Relaxed structures from a DFT study of interstitial Ag in HfSiO4 (I41/amd)

They can include metastable forms and reference structures, such as a clean host or a free molecule. Learned potentials proposed many of the starting structures, and made any amorphous part.

A periodic cell (AgHf16O64Si16, charge -5, atomic moments summing to 1.4 μB), relaxed in HSE06:
97
Lattice="6.5812 -6.5812 5.9708 6.5812 6.5812 5.9708 -6.5812 -6.5812 5.9708" pbc="T T T"
Ag 1.645 0.299 1.492
O 1.224 -1.996 2.708
O -1.204 -1.652 2.652
Hf 3.23 1.663 3.566
Si 0.027 -1.69 3.729
O 3.265 -2.784 4.093
O 3.332 -0.387 4.118
O 0.057 -0.459 4.788
O -0.029 -2.87 4.867
Si 3.297 -1.606 5.197
Hf 0.122 -4.955 5.298
O 4.52 -4.551 5.329
O -1.992 -4.951 5.521
O -4.338 -4.591 5.487
O 2.11 1.618 5.626
O 2.249 -4.994 5.665
O 4.599 1.579 5.862
O 2.085 -1.674 6.292
O 4.499 -1.608 6.294
Si -3.135 -5.025 6.743
Si 3.651 -5.03 6.695
Hf -0.004 -1.681 6.721
Hf 6.591 -1.656 6.714
Si 3.279 1.61 6.745
Hf 6.555 4.896 6.743
O 5.29 -5.727 7.027
O 0.192 -6.178 7.095
O 6.637 2.821 7.128
O -0.117 -3.765 7.156
O 6.508 -3.624 7.203
O 6.683 0.389 7.169
O -3.218 -3.625 7.722
O 3.099 -6.179 7.83
O 3.408 -3.765 7.769
O 3.214 0.386 7.822
O 3.224 2.847 7.811
O -1.999 -5.727 7.898
Hf -3.264 -8.267 8.182
Hf 3.289 -8.209 8.208
Si -0.36 -5.03 8.23
Si 6.427 -5.025 8.182
Hf 3.294 -1.681 8.204
Si 6.611 1.622 8.22
O -1.162 -8.279 8.611
O 1.245 -8.256 8.646
O 1.206 -1.675 8.633
O -1.209 -1.608 8.631
O 5.35 -1.589 8.63
O 7.789 -1.643 8.645
O 5.358 1.638 9.219
O 1.042 -4.993 9.26
O 7.792 1.642 9.345
O 5.284 -4.95 9.404
O 7.63 -4.59 9.438
Hf 3.169 -4.955 9.627
O -1.228 -4.549 9.595
Si 0.028 -8.233 9.713
Si -0.006 -1.606 9.728
Si 6.563 -1.634 9.706
Hf 3.297 1.675 9.732
Hf 9.895 1.692 9.689
O 3.402 -9.365 10.054
O 3.273 -6.987 10.133
O 3.32 -2.87 10.058
O 9.82 -2.832 10.087
O 3.235 -0.459 10.136
O 9.91 -0.418 10.131
O 0.052 -9.414 10.809
O -0.038 -6.999 10.763
O 0.026 -2.784 10.832
O 6.47 -2.784 10.842
O -0.042 -0.387 10.807
O 6.599 -0.407 10.763
Si 3.309 -8.214 11.19
Hf -0.022 -4.89 11.206
Hf 6.576 -4.907 11.164
Si 3.264 -1.69 11.196
Si 9.845 -1.652 11.182
Hf 0.062 -11.5 11.359
O 2.081 -4.939 11.551
O 4.514 -4.943 11.677
O 2.067 -1.995 12.217
O 8.628 -1.674 12.25
O 2.082 -8.224 12.251
O 4.522 -8.169 12.265
O 4.495 -1.652 12.273
O 11.035 -1.696 12.284
Si 3.262 -4.959 12.676
Hf 6.583 -1.628 12.688
O 6.659 -6.196 13.073
O 6.649 -3.735 13.084
O 3.189 -6.192 13.726
O 3.234 -3.759 13.767
Hf 3.282 -8.237 14.181
Si 6.594 -4.971 14.15
O 5.272 -5.002 15.031
O 7.762 -4.964 15.27

A periodic cell (AgHf16O64Si16, charge -5), relaxed in HSE06:
97
Lattice="6.5812 -6.5812 5.9708 6.5812 6.5812 5.9708 -6.5812 -6.5812 5.9708" pbc="T T T"
O 1.232 -1.737 2.657
Si -0.206 -1.586 3.627
Hf 3.412 1.593 3.663
O -1.864 -1.977 3.827
O 3.3 -2.903 4.137
O 3.299 -0.467 4.114
O 0.158 -2.892 4.778
O 0.115 -0.488 4.871
Hf 0.063 -4.975 5.177
Si 3.324 -1.681 5.197
O 2.157 -5.066 5.571
O -4.434 -5.002 5.584
O 4.508 -4.976 5.631
O -2.05 -4.849 5.558
O 2.107 1.563 5.642
O 4.528 1.599 5.606
O 4.57 -1.644 6.23
O 2.157 -1.656 6.318
Hf 0.06 -1.719 6.634
Si -3.232 -4.977 6.667
Hf 6.679 -1.644 6.687
Si 3.317 1.588 6.694
Hf 6.643 5.023 6.718
Si 3.27 -5.172 6.874
O -0.183 -6.174 6.987
O 6.898 -6.064 6.973
O 6.689 -3.709 7.014
O 0.173 -3.797 7.08
O 6.648 0.449 7.095
O 6.58 2.88 7.158
O -3.205 -6.212 7.72
O -3.214 -3.786 7.771
O 3.333 -3.717 7.753
O 3.335 0.398 7.783
O 3.324 2.807 7.773
O 1.983 -5.743 7.934
Hf -3.329 -8.286 8.201
Si 0.321 -5.055 8.151
Hf 3.375 -1.699 8.164
Si 6.622 1.636 8.199
Hf 3.138 -8.334 8.257
Ag 4.935 -6.4 8.327
Si 6.601 -4.796 8.284
O 1.091 -8.225 8.536
O 5.411 -1.489 8.509
O -1.292 -8.227 8.648
O 7.824 -1.773 8.582
O -1.183 -1.743 8.584
O 1.262 -1.667 8.626
O -1.077 -5.068 9.204
O 7.962 -4.964 9.245
O 5.397 1.639 9.261
O 7.849 1.577 9.257
O 5.92 -3.633 9.388
O 1.126 -4.515 9.545
Si -0.057 -8.218 9.685
Hf 3.102 -4.905 9.681
Si 6.565 -1.979 9.662
Si 0.018 -1.673 9.672
Hf 3.288 1.65 9.686
Hf 9.929 1.584 9.769
O 2.741 -9.538 10.108
O 2.962 -6.968 10.138
O 9.907 -2.935 10.114
O 3.321 -2.838 10.079
O 9.956 -0.518 10.084
O 3.332 -0.419 10.122
O -0.025 -9.437 10.739
O 6.516 -0.585 10.681
O -0.003 -0.424 10.712
O 0.052 -6.998 10.755
O -0.05 -2.81 10.83
Si 3.413 -8.307 11.029
O 7.096 -2.816 11.041
Hf 6.651 -4.909 11.09
Hf 0.027 -11.521 11.194
Hf 0.004 -4.875 11.213
Si 9.952 -1.712 11.198
Si 3.335 -1.647 11.169
O 4.536 -4.962 11.506
O 2.094 -4.893 11.69
O 4.549 -1.747 12.226
O 2.179 -8.252 12.265
O 4.525 -8.296 12.274
O 11.163 -1.85 12.255
O 2.134 -1.678 12.254
O 8.774 -1.527 12.32
Hf 6.607 -1.633 12.622
Si 3.377 -4.966 12.669
O 6.571 -6.223 13.104
O 6.537 -3.77 13.122
O 3.382 -6.188 13.74
O 3.378 -3.76 13.758
Hf 3.315 -8.272 14.105
Si 6.577 -5.004 14.158
O 7.809 -5.018 15.217
O 5.383 -4.976 15.262

A periodic cell (AgHf16O64Si16, charge +3), relaxed in DD-RSH-CAM:
97
Lattice="6.5812 -6.5812 5.9708 6.5812 6.5812 5.9708 -6.5812 -6.5812 5.9708" pbc="T T T"
O 1.25 -1.771 2.594
O -1.172 -1.89 2.744
Hf 3.335 1.637 3.722
Si 0.197 -1.847 3.775
O 3.297 -2.868 4.13
O 3.288 -0.455 4.122
O 0.022 -0.471 4.648
O 0.124 -2.938 4.892
Hf 0.014 -5.001 5.235
Si 3.299 -1.658 5.21
O -4.515 -4.983 5.633
O 2.1 -4.976 5.622
O -2.087 -4.942 5.62
O 2.098 1.62 5.641
O 4.506 1.624 5.629
O 4.538 -4.93 5.656
O 4.506 -1.659 6.292
O 2.083 -1.63 6.29
Hf 6.655 4.826 6.624
Si -3.291 -4.948 6.705
Si 3.299 -4.933 6.698
Hf 6.601 -1.602 6.678
Si 3.307 1.597 6.707
Hf 0.016 -1.7 6.782
O 6.703 -3.676 7.021
O -0.002 -6.16 7.12
O 6.586 0.438 7.108
O 6.576 2.83 7.109
O -0.005 -3.749 7.156
O 6.577 -6.151 7.327
O 3.303 -6.158 7.796
O -3.3 -6.149 7.795
O -3.292 -3.736 7.783
O 3.236 -3.738 7.797
O 3.316 0.415 7.796
O 3.28 2.806 7.783
Hf 3.114 -8.379 8.143
Hf -3.247 -8.242 8.193
Si -0.031 -4.96 8.204
Si 6.769 -4.745 8.159
Hf 3.312 -1.634 8.175
Si 6.592 1.625 8.207
O -1.208 -8.224 8.585
O 1.172 -8.222 8.586
O 5.392 -1.672 8.594
O 7.803 -1.656 8.606
O -1.188 -1.639 8.617
O 1.213 -1.637 8.621
Ag 5.229 -6.595 8.934
O 5.396 -4.715 9.172
O -1.211 -4.961 9.298
O 1.168 -4.956 9.3
O 7.827 -4.83 9.33
O 5.389 1.649 9.289
O 7.802 1.628 9.274
Si -0.029 -8.221 9.679
Hf 3.115 -4.8 9.732
Si 6.594 -1.651 9.677
Si 0.01 -1.631 9.703
Hf 3.311 1.611 9.71
Hf 9.872 1.63 9.679
O 3.236 -9.443 10.083
O 3.364 -7.021 10.082
O 9.918 -2.862 10.113
O 3.279 -2.826 10.101
O 3.313 -0.435 10.089
O 9.899 -0.448 10.111
O -0.005 -9.432 10.729
O 0.002 -7.022 10.763
O 0.018 -2.859 10.773
O 6.574 -2.857 10.774
O 0.006 -0.45 10.824
O 6.587 -0.462 10.773
Hf 0.005 -11.476 11.094
Si 3.318 -8.256 11.185
Hf -0.029 -4.967 11.2
Si 9.908 -1.654 11.19
Si 3.306 -1.618 11.178
Hf 6.653 -4.862 11.269
O 4.506 -4.945 11.533
O 2.086 -4.921 11.597
O 4.546 -8.266 12.235
O 2.108 -8.198 12.248
O 2.096 -1.642 12.246
O 8.665 -1.69 12.253
O 11.085 -1.653 12.326
O 4.505 -1.645 12.255
Si 3.326 -4.951 12.664
Hf 6.551 -1.636 12.651
O 6.589 -6.148 13.044
O 6.6 -3.74 13.083
O 3.32 -6.157 13.743
O 3.328 -3.742 13.741
Hf 3.299 -8.235 14.176
Si 6.59 -4.964 14.156
O 5.391 -4.955 15.242
O 7.792 -4.957 15.238

A periodic cell (AgHf16O64Si16, charge +2, atomic moments summing to 1 μB), relaxed in DD-RSH-CAM with forces of up to 0.16 eV/Å left:
97
Lattice="6.5812 -6.5812 5.9708 6.5812 6.5812 5.9708 -6.5812 -6.5812 5.9708" pbc="T T T"
Ag 1.644 0.23 1.518
O -1.214 -1.714 2.647
O 1.205 -1.702 2.654
Si -0.015 -1.665 3.742
Hf 3.365 1.691 3.789
O 3.282 -0.447 4.091
O 3.322 -2.862 4.153
O 0.014 -2.854 4.83
O -0.018 -0.425 4.784
Hf 0.045 -4.938 5.211
Si 3.286 -1.627 5.22
O 2.089 -4.944 5.636
O 4.477 -4.933 5.621
O -2.006 -4.82 5.557
O 2.086 1.635 5.601
O 4.489 1.641 5.637
O -4.445 -4.921 5.733
O 2.08 -1.635 6.298
O 4.493 -1.616 6.298
Si 3.283 -4.937 6.729
Si -3.11 -4.794 6.682
Hf 0 -1.654 6.731
Hf 6.577 -1.623 6.72
Si 3.27 1.639 6.715
Hf 6.445 4.775 6.684
O -0.008 -6.142 7.13
O 0.005 -3.727 7.143
O 6.491 -3.693 7.1
O 6.591 0.423 7.117
O 6.574 2.804 7.11
O 6.256 -6.095 7.202
O -2.967 -6.091 7.738
O 3.295 -6.141 7.81
O -3.211 -3.694 7.833
O 3.284 -3.726 7.797
O 3.272 0.44 7.802
O 3.272 2.843 7.797
Hf 3.271 -8.224 8.229
Si 0.006 -4.937 8.21
Si 6.387 -4.792 8.249
Hf 3.287 -1.652 8.21
Si 6.586 1.608 8.209
Hf -3.16 -8.389 8.256
O -1.171 -8.26 8.63
O 1.219 -8.219 8.62
O 5.368 -1.653 8.628
O 7.782 -1.653 8.621
O -1.207 -1.619 8.64
O 1.207 -1.632 8.64
O 7.735 -4.925 9.185
O -1.188 -4.932 9.319
O 1.197 -4.944 9.305
O 5.378 1.626 9.263
O 7.791 1.639 9.288
O 5.293 -4.819 9.384
Si 0.035 -8.231 9.708
Hf 3.24 -4.933 9.728
Si 6.579 -1.651 9.707
Si 0 -1.627 9.718
Hf 3.315 1.645 9.664
Hf 9.859 1.61 9.728
O 3.269 -9.437 10.115
O 3.292 -7.024 10.119
O 3.262 -2.852 10.118
O 9.854 -2.856 10.13
O 9.861 -0.445 10.128
O 3.31 -0.423 10.15
O 0.014 -9.436 10.778
O 0.008 -7.026 10.781
O -0.03 -2.861 10.788
O 6.602 -2.861 10.791
O 0.004 -0.447 10.845
O 6.575 -0.446 10.79
Hf -0.072 -11.475 11.147
Si 3.289 -8.23 11.201
Hf 0.009 -4.968 11.185
Hf 6.551 -4.938 11.246
Si 3.303 -1.656 11.198
Si 9.834 -1.65 11.2
O 4.489 -4.956 11.647
O 2.076 -4.944 11.623
O 2.086 -8.234 12.287
O 4.498 -8.23 12.282
O 2.082 -1.669 12.291
O 4.5 -1.715 12.293
O 11.04 -1.678 12.278
O 8.649 -1.639 12.288
Si 3.281 -4.974 12.701
Hf 6.598 -1.643 12.675
O 6.592 -6.142 13.104
O 6.594 -3.738 13.111
O 3.275 -6.158 13.793
O 3.294 -3.776 13.798
Hf 3.29 -8.206 14.192
Si 6.595 -4.943 14.192
O 5.378 -4.94 15.271
O 7.781 -4.944 15.303

A periodic cell (AgHf16O64Si16, charge +1), relaxed in DD-RSH-CAM with forces of up to 0.18 eV/Å left:
97
Lattice="6.5812 -6.5812 5.9708 6.5812 6.5812 5.9708 -6.5812 -6.5812 5.9708" pbc="T T T"
Ag 1.578 0.062 2.221
O -1.204 -1.672 2.624
O 1.204 -1.964 2.709
Si -0.034 -1.728 3.745
Hf 3.384 1.71 3.77
O 3.367 -2.866 4.145
O 3.299 -0.444 4.11
O 0.022 -0.443 4.739
O -0.07 -2.875 4.867
Hf 0.005 -4.943 5.222
Si 3.297 -1.64 5.215
O -2.062 -4.868 5.578
O 2.075 -4.938 5.63
O 4.47 -4.93 5.606
O 2.096 1.643 5.597
O 4.495 1.652 5.633
O -4.495 -4.959 5.707
O 2.078 -1.657 6.283
O 4.495 -1.612 6.303
Si -3.209 -4.9 6.7
Si 3.28 -4.934 6.713
Hf -0.002 -1.65 6.721
Hf 6.577 -1.603 6.701
Si 3.276 1.642 6.715
Hf 6.513 4.838 6.673
O -0.008 -6.144 7.132
O 6.33 -6.016 7.131
O 0 -3.728 7.149
O 6.479 -3.631 7.085
O 6.589 0.442 7.119
O 6.555 2.822 7.086
O -2.972 -6.134 7.741
O 3.282 -6.14 7.794
O -3.266 -3.73 7.819
O 3.283 -3.723 7.788
O 3.278 0.44 7.798
O 3.28 2.852 7.79
Hf -3.137 -8.382 8.209
Hf 3.286 -8.222 8.218
Si 0.003 -4.938 8.211
Si 6.398 -4.753 8.209
Hf 3.29 -1.645 8.209
Si 6.582 1.641 8.205
O -1.155 -8.262 8.609
O 1.233 -8.212 8.61
O -1.207 -1.636 8.627
O 1.204 -1.635 8.619
O 5.367 -1.639 8.629
O 7.784 -1.638 8.622
O -1.179 -4.911 9.33
O 1.202 -4.944 9.297
O 5.277 -4.833 9.335
O 7.664 -4.697 9.284
O 5.372 1.643 9.267
O 7.788 1.653 9.284
Si 0.045 -8.233 9.698
Hf 3.248 -4.932 9.717
Si 0.002 -1.632 9.701
Si 6.577 -1.636 9.704
Hf 3.295 1.645 9.695
Hf 9.871 1.62 9.715
O 3.283 -9.432 10.108
O 3.291 -7.02 10.111
O 3.257 -2.852 10.113
O 9.885 -2.844 10.117
O 3.3 -0.434 10.133
O 9.867 -0.44 10.115
O 0.022 -9.434 10.766
O 0.006 -7.019 10.767
O -0.01 -2.852 10.782
O 6.575 -2.827 10.809
O 0 -0.453 10.82
O 6.581 -0.431 10.787
Hf -0.026 -11.497 11.181
Si 3.291 -8.227 11.193
Hf 0.016 -4.954 11.194
Hf 6.56 -4.913 11.206
Si 3.283 -1.653 11.2
Si 9.861 -1.637 11.193
O 4.497 -4.96 11.621
O 2.081 -4.942 11.619
O 2.083 -8.228 12.275
O 4.495 -8.219 12.279
O 2.086 -1.657 12.304
O 4.509 -1.72 12.271
O 11.068 -1.66 12.269
O 8.665 -1.642 12.272
Si 3.296 -4.981 12.688
Hf 6.604 -1.646 12.67
O 6.592 -6.145 13.081
O 6.597 -3.738 13.098
O 3.274 -6.17 13.776
O 3.325 -3.781 13.778
Hf 3.284 -8.222 14.169
Si 6.593 -4.949 14.179
O 5.383 -4.953 15.26
O 7.789 -4.947 15.277

A periodic cell (AgHf16O64Si16, atomic moments summing to 0.9 μB), relaxed in DD-RSH-CAM with forces of up to 0.13 eV/Å left:
97
Lattice="6.5812 -6.5812 5.9708 6.5812 6.5812 5.9708 -6.5812 -6.5812 5.9708" pbc="T T T"
O -1.183 -1.656 2.629
O 1.225 -1.65 2.647
Si 0.014 -1.64 3.721
Hf 3.36 1.624 3.728
O 3.299 -2.855 4.147
O 3.297 -0.439 4.15
O 0.002 -2.843 4.807
O 0.021 -0.434 4.804
Hf 0.054 -4.928 5.208
Si 3.277 -1.641 5.22
O -4.38 -5.086 5.646
O -1.988 -5.056 5.555
O 4.489 -4.956 5.58
O 2.101 -4.92 5.622
O 2.098 1.659 5.614
O 4.508 1.676 5.629
O 2.076 -1.651 6.297
O 4.471 -1.63 6.307
Si -3.096 -5.131 6.697
Si 3.308 -4.929 6.695
Hf 0.011 -1.643 6.708
Hf 6.511 -1.491 6.699
Si 3.296 1.663 6.707
Hf 6.604 4.929 6.697
O 6.583 -6.179 7.109
O 0.014 -6.143 7.141
O 6.274 -3.815 7.126
O 0.027 -3.731 7.12
O 6.571 0.519 7.092
O 6.623 2.889 7.115
O -3.215 -6.283 7.795
O 3.314 -6.141 7.75
O -2.876 -3.963 7.817
O 3.316 -3.729 7.78
O 3.295 0.453 7.786
O 3.295 2.86 7.803
Hf -3.273 -8.276 8.218
Hf 3.314 -8.213 8.187
Si 6.519 -4.999 8.212
Si 0.031 -4.932 8.207
Hf 3.3 -1.641 8.203
Si 6.601 1.696 8.198
O -1.184 -8.266 8.611
O 1.23 -8.204 8.631
O -1.152 -1.641 8.601
O 1.241 -1.644 8.613
O 5.37 -1.589 8.62
O 7.774 -1.417 8.64
O 7.795 -4.931 9.224
O -1.138 -4.962 9.335
O 5.374 -4.997 9.335
O 1.245 -4.929 9.275
O 5.392 1.677 9.257
O 7.803 1.669 9.282
Si 0.014 -8.231 9.702
Hf 3.305 -4.921 9.681
Si 0.038 -1.645 9.687
Si 6.585 -1.587 9.7
Hf 3.321 1.644 9.685
Hf 9.883 1.653 9.694
O 3.413 -6.986 10.013
O 3.317 -2.851 10.09
O 9.873 -2.843 10.067
O 3.307 -0.45 10.088
O 9.897 -0.415 10.138
O 3.281 -9.407 10.156
O 6.599 -2.835 10.743
O 0.031 -9.43 10.798
O -0.075 -6.999 10.756
O 0.024 -2.849 10.764
O 0.011 -0.438 10.762
O 6.576 -0.421 10.821
Hf -0.048 -11.55 11.165
Si 3.315 -8.119 11.159
Hf 0.027 -4.917 11.173
Hf 6.601 -4.923 11.186
Si 3.31 -1.653 11.179
Si 9.88 -1.659 11.178
O 2.111 -4.91 11.581
O 4.521 -4.922 11.613
O 2.08 -7.754 12.118
O 4.503 -8.187 12.267
O 2.098 -1.663 12.251
O 4.519 -1.667 12.255
O 8.677 -1.656 12.264
O 11.092 -1.669 12.256
Si 3.306 -4.913 12.67
Hf 6.594 -1.637 12.683
Ag 1.796 -9.855 12.993
O 6.609 -6.134 13.092
O 6.616 -3.724 13.087
O 3.332 -6.074 13.797
O 3.296 -3.718 13.758
Hf 3.376 -8.095 14.191
Si 6.614 -4.928 14.171
O 5.401 -4.925 15.254
O 7.803 -4.927 15.277

A periodic cell (AgHf16O64Si16, charge -1), relaxed in DD-RSH-CAM with forces of up to 0.12 eV/Å left:
97
Lattice="6.5812 -6.5812 5.9708 6.5812 6.5812 5.9708 -6.5812 -6.5812 5.9708" pbc="T T T"
O -1.184 -1.669 2.64
O 1.249 -1.792 2.665
Si 0.035 -1.679 3.725
Hf 3.256 1.684 3.747
O 3.241 -2.776 4.079
O 3.279 -0.403 4.131
O 0.034 -2.866 4.833
O 0.033 -0.46 4.789
Si 3.293 -1.618 5.213
Hf 0.159 -4.944 5.273
O 4.423 -4.508 5.345
O -1.897 -4.879 5.644
O -4.292 -4.797 5.608
O 2.11 1.65 5.641
O 4.508 1.653 5.643
O 2.218 -5.034 5.686
O 2.106 -1.652 6.316
O 4.511 -1.621 6.28
Si 3.592 -5.004 6.747
Si -3.088 -4.827 6.701
Hf 6.601 -1.655 6.725
Hf 0.024 -1.64 6.712
Si 3.305 1.64 6.733
Hf 6.438 4.764 6.686
O 5.213 -5.608 7.043
Ag -5.253 -6.35 7.118
O 6.614 0.413 7.13
O 6.59 2.79 7.119
O 0.03 -6.149 7.167
O 0.076 -3.722 7.159
O 6.591 -3.635 7.158
O -3.113 -6.086 7.772
O -3.193 -3.676 7.823
O 3.389 -3.748 7.811
O 3.306 0.424 7.799
O 3.293 2.849 7.808
O 3.085 -6.157 7.886
Si 6.397 -4.964 8.137
Hf -3.241 -8.283 8.226
Hf 3.266 -8.188 8.246
Si 0.023 -4.932 8.233
Hf 3.315 -1.678 8.206
Si 6.59 1.599 8.224
O -1.194 -8.246 8.637
O 1.211 -8.247 8.627
O -1.19 -1.637 8.607
O 5.389 -1.621 8.631
O 1.224 -1.629 8.66
O 7.812 -1.613 8.65
O -1.196 -4.927 9.306
O 1.194 -4.906 9.345
O 7.74 -4.813 9.34
O 5.383 1.629 9.269
O 7.799 1.641 9.304
O 5.366 -4.899 9.412
Si 0.016 -8.232 9.707
Hf 3.283 -4.944 9.703
Si -0.008 -1.625 9.71
Si 6.594 -1.63 9.713
Hf 3.322 1.658 9.706
Hf 9.874 1.683 9.689
O 3.328 -9.407 10.099
O 3.303 -7.016 10.149
O 3.308 -2.853 10.101
O 9.868 -2.833 10.124
O 3.318 -0.433 10.146
O 9.915 -0.425 10.125
O 0.036 -9.42 10.787
O 0.017 -7.019 10.771
O -0.041 -2.86 10.776
O 6.573 -2.815 10.814
O -0.096 -0.446 10.82
O 6.604 -0.423 10.797
Hf -0.166 -11.461 11.227
Si 3.314 -8.23 11.21
Hf 0.005 -4.969 11.18
Hf 6.601 -4.92 11.16
Si 3.324 -1.665 11.188
Si 9.832 -1.631 11.196
O 2.087 -4.929 11.618
O 4.509 -4.941 11.636
O 2.109 -8.229 12.29
O 4.525 -8.228 12.278
O 2.105 -1.732 12.259
O 4.514 -1.665 12.287
O 11.016 -1.673 12.299
O 8.638 -1.643 12.272
Si 3.3 -4.948 12.686
Hf 6.592 -1.65 12.689
O 6.643 -6.159 13.08
O 6.621 -3.732 13.099
O 3.282 -6.152 13.758
O 3.305 -3.739 13.769
Hf 3.306 -8.197 14.191
Si 6.634 -4.955 14.168
O 5.387 -4.973 15.186
O 7.813 -4.955 15.274

A periodic cell (AgHf16O64Si16, charge -2, atomic moments summing to 0.8 μB), relaxed in DD-RSH-CAM with forces of up to 0.11 eV/Å left:
97
Lattice="6.5812 -6.5812 5.9708 6.5812 6.5812 5.9708 -6.5812 -6.5812 5.9708" pbc="T T T"
Ag 1.404 0.174 1.318
O 1.137 -2.019 2.653
O -1.234 -1.665 2.658
Si -0.005 -1.725 3.729
Hf 3.269 1.688 3.735
O 3.218 -2.768 4.099
O 3.245 -0.373 4.16
O 0.049 -0.475 4.768
O -0.016 -2.873 4.877
Si 3.28 -1.605 5.214
Hf 0.16 -4.945 5.276
O 4.444 -4.518 5.34
O -4.309 -4.807 5.605
O -1.914 -4.842 5.61
O 4.505 1.649 5.64
O 2.105 1.662 5.649
O 2.223 -5.02 5.687
O 2.1 -1.65 6.329
O 4.506 -1.612 6.277
Si 3.609 -5 6.734
Si -3.09 -4.788 6.69
Hf 6.602 -1.653 6.715
Hf 0.019 -1.638 6.717
Si 3.305 1.642 6.73
Hf 6.475 4.751 6.713
O 5.237 -5.609 7.044
O 6.627 0.399 7.136
O 6.566 2.757 7.09
O 0.033 -6.133 7.156
O 0.068 -3.714 7.173
O 6.601 -3.631 7.162
O -3.013 -5.993 7.779
O 3.408 -3.748 7.8
O -3.201 -3.624 7.799
O 3.308 0.425 7.794
O 3.296 2.849 7.807
O 3.099 -6.153 7.873
Si 6.418 -4.967 8.134
Hf -3.288 -8.269 8.209
Hf 3.264 -8.188 8.234
Si 0.025 -4.928 8.236
Hf 3.317 -1.677 8.201
Si 6.597 1.592 8.222
O -1.166 -8.204 8.619
O 1.225 -8.246 8.633
O -1.184 -1.615 8.62
O 5.391 -1.62 8.627
O 1.227 -1.626 8.669
O 7.812 -1.612 8.659
O -1.18 -4.91 9.322
O 1.205 -4.908 9.335
O 5.381 1.628 9.256
O 7.793 1.623 9.315
O 5.379 -4.907 9.407
O 7.749 -4.766 9.351
Si 0.018 -8.227 9.702
Hf 3.292 -4.946 9.694
Si -0.001 -1.615 9.726
Si 6.59 -1.63 9.717
Hf 3.323 1.659 9.706
Hf 9.887 1.711 9.679
O 3.321 -9.406 10.106
O 3.3 -7.011 10.145
O 3.33 -2.86 10.072
O 9.877 -2.826 10.129
O 3.311 -0.44 10.133
O 9.915 -0.416 10.131
O 0.039 -9.417 10.786
O 0.021 -7.017 10.775
O -0.05 -2.86 10.772
O 6.562 -2.813 10.819
O -0.062 -0.439 10.844
O 6.592 -0.422 10.798
Si 3.31 -8.222 11.209
Hf 0.007 -4.965 11.177
Hf 6.606 -4.918 11.157
Si 3.308 -1.68 11.172
Si 9.839 -1.624 11.202
Hf -0.116 -11.473 11.266
O 2.09 -4.942 11.598
O 4.507 -4.944 11.63
O 2.065 -1.81 12.187
O 2.104 -8.223 12.284
O 4.524 -8.206 12.275
O 4.498 -1.656 12.265
O 11.025 -1.667 12.301
O 8.634 -1.639 12.27
Si 3.292 -4.956 12.681
Hf 6.568 -1.647 12.705
O 6.647 -6.155 13.07
O 6.619 -3.731 13.099
O 3.275 -6.169 13.744
O 3.272 -3.774 13.768
Hf 3.305 -8.181 14.202
Si 6.631 -4.955 14.167
O 5.384 -4.987 15.173
O 7.82 -4.956 15.262

A periodic cell (AgHf16O64Si16, charge -3), relaxed in DD-RSH-CAM:
97
Lattice="6.5812 -6.5812 5.9708 6.5812 6.5812 5.9708 -6.5812 -6.5812 5.9708" pbc="T T T"
O -1.183 -1.605 2.653
O 1.21 -1.598 2.662
Si 0.014 -1.612 3.742
Hf 3.236 1.681 3.783
O 3.267 -2.815 4.177
O 3.247 -0.398 4.205
O 0.025 -2.832 4.768
O -0.009 -0.431 4.856
Hf 0.026 -4.905 5.125
Si 3.276 -1.618 5.256
O -2.093 -4.878 5.399
O 4.549 -4.873 5.645
O 4.499 1.668 5.637
O -4.389 -4.884 5.708
O 2.125 -4.908 5.653
O 2.086 1.708 5.671
O 2.068 -1.621 6.335
O 4.469 -1.638 6.339
Si 3.343 -4.88 6.725
Hf 6.58 -1.599 6.669
Si 3.319 1.647 6.725
Hf 6.593 4.957 6.715
Si -3.072 -4.837 6.819
Hf 0.007 -1.541 6.772
O -0.26 -6.003 6.947
O -0.061 -3.596 7.083
O 6.613 0.469 7.102
O 6.626 2.906 7.125
O 6.603 -6.114 7.151
O 6.619 -3.697 7.178
Si -1.011 -4.756 7.745
O 3.408 -6.114 7.768
O 3.323 -3.684 7.809
O 3.307 0.432 7.783
O 3.334 2.84 7.818
O -3.447 -6.132 7.852
O -3.581 -3.608 7.863
Hf 3.357 -8.268 8.225
Hf -3.293 -8.149 8.239
Si 6.605 -4.909 8.235
Hf 3.297 -1.628 8.227
Si 6.648 1.677 8.164
Ag 1.231 -6.647 8.47
O 5.374 -1.606 8.611
O 7.797 -1.547 8.605
O -1.287 -8.186 8.662
O -1.211 -1.606 8.651
O 1.209 -1.611 8.658
O 5.434 1.661 9.215
O 5.393 -4.912 9.3
O 7.857 1.679 9.252
O -1.219 -4.887 9.357
O 7.773 -4.95 9.352
O 1.342 -4.773 9.528
Si 0.079 -8.346 9.617
Si -0.003 -1.614 9.728
Si 6.593 -1.599 9.674
Hf 3.287 1.655 9.727
Hf 9.973 1.697 9.733
Hf 3.289 -4.876 9.796
O 3.262 -9.362 10.096
O 3.441 -6.968 10.148
O 3.291 -0.428 10.1
O 3.338 -2.813 10.156
O 9.867 -2.813 10.15
O 9.874 -0.404 10.18
O 6.612 -2.828 10.707
O 6.622 -0.404 10.739
O -0.086 -7.078 10.828
O -0.025 -2.805 10.816
O -0.023 -0.423 10.827
O 0.019 -9.415 10.893
Hf 0.073 -4.941 11.113
Hf 0.127 -11.489 11.236
Si 3.315 -8.171 11.205
Hf 6.541 -4.928 11.202
Si 3.283 -1.596 11.209
Si 9.859 -1.624 11.237
O 4.46 -4.98 11.591
O 2.094 -4.93 11.765
O 4.502 -8.231 12.309
O 2.102 -8.116 12.266
O 8.66 -1.698 12.324
O 2.068 -1.626 12.268
O 4.47 -1.562 12.289
O 11.075 -1.643 12.306
Hf 6.516 -1.743 12.715
Si 3.339 -4.911 12.758
O 6.196 -3.766 12.833
O 6.687 -5.993 13.174
O 3.394 -6.102 13.846
O 3.352 -3.68 13.8
Hf 3.258 -8.204 14.21
Si 6.685 -4.6 14.223
O 7.324 -2.934 14.506
O 5.444 -4.78 15.301
O 7.831 -5.094 15.365
